DFT results

When unstrained Ni0.75Pd0.25 (alloy, Fm-3m) is measured, the saturation moment per atom is 0.59 μB.
Task: estimate the PBE result for PdNi3 [Cmmm] (-0.5% uniaxial strain along [001]).
Answer: net magnetic moment μ 0.59 Bohr magnetons per atom

Q: What does r²SCAN give for lithium gold cobalt oxide (LiAuCo2O4) [C2/m] (remark: doubtful: it includes the strain energy of another functional's geometry)?
A: The formation energy from the elements is -1.27 eV atom⁻¹.

Q: What does r2SCAN+D3(BJ)-ATM give for barium hafnium telluride (Ba3Hf2Te7) [I4/mmm]?
A: The formation energy from the elements is -1.43 eV atom⁻¹.

Task: estimate the PBEsol result for Hf2TiO6 [P-3m1].
Answer: directionally averaged hole effective mass (harmonic mean) 0.695 m_0